First-principles data

At the TPSS level, α-NaFeO2-type KBiS2 shows a computed E_g of 1.55 eV. In the lab, it shows a band gap of 1.55 eV (powder, diffuse reflectance).
According to DFT-LDA, an isolated sheet of Hf3TaS3Se5 (in-plane ε_xx = ε_yy = +2%) has a computed E_g of 0.00 eV.
According to HSE06@PBE, LuAlO3 [R32] has a computed E_g of 6.37 eV.
At the HSE03 level, rhombohedral LaOF [R-3m] shows a computed E_g of 5.65 eV.